DFT results

Yb2Ti2O7 (Fd-3m) was studied in r2SCAN+D3, where its ΔHf equals -3.5 eV/atom.
Measurements on BP (F-43m) find a formation enthalpy of -115.5 kJ/mol (cubic, 298 K). Within r2SCAN0, zinc-blende BP (F-43m, cubic) is found to have a ΔHf of -0.5 eV/atom.
zircon-type LuVO4 (I41/amd) was studied in r2SCANh, where its ΔHf equals -3.3 eV/atom.
monoclinic La2Ti2O7 was studied in LAK, where its ΔHf equals -3.7 eV/atom.
Within HSE06+D3, ScSI (Pmmn) (remark: it relaxed far from the starting structure) is found to have a ΔHf of -1.9 eV/atom.
SrIn2O4 (Pnma, orthorhombic) was studied in LDA, where its ΔHf equals -2.3 eV/atom.
Measurements on HfCo2 (Fd-3m) find a formation enthalpy of -118 kJ/mol (by direct synthesis calorimetry). C15 HfCo2 (Fd-3m) was studied in BLYP, where its ΔHf equals -0.3 eV/atom.
In experiments on ScPt3 (Pm-3m), the formation enthalpy is -380 kJ/mol. L12 ScPt3 (Pm-3m) was studied in vdW-DF3-opt2, where its ΔHf equals -1.1 eV/atom.
In the lab, ThO2 (Fm-3m) shows a formation enthalpy of -1222 kJ/mol (298 K). ThO2 (Fm-3m) (on the r2SCAN structure) was studied in RPA, where its ΔHf equals -4.0 eV/atom.
Within rev-vdW-DF2, alpha-Ti3AlC2 is found to have a ΔHf of -0.8 eV/atom.
When As2S3 (P21/c) is measured, the formation enthalpy is -85.8 kJ/mol (α, orpiment, 298.15 K). Within revPBE+D3, orpiment (As2S3) (P21/c) is found to have a ΔHf of -0.2 eV/atom.
KInS2 (C2/c, monoclinic) was studied in PBEsol, where its ΔHf equals -1.0 eV/atom.